Computed values

Within PET-OMat-S (machine-learned potential), YInAl4N6 in Cm is found to have a mean atomic volume of 12.4 Å³ per atom.
SiC in P-6m2 was studied in non-SCC DFTB (tight binding), where its mean atomic volume equals 11.0 Å³ per atom. Experiment gives SiC (51-layer polytype, R3m) a volume of 10.34 Å³/atom (diffraction).
Within SevenNet-l3i5 (machine-learned potential), tetragonal Li3PS2Se2 in P-421m, tetragonal is found to have a mean atomic volume of 21.8 Å³ per atom.
Within GGA-PBE, tetragonal LaCeO2Te in I4mm, tetragonal is found to have a mean atomic volume of 22.0 Å³ per atom.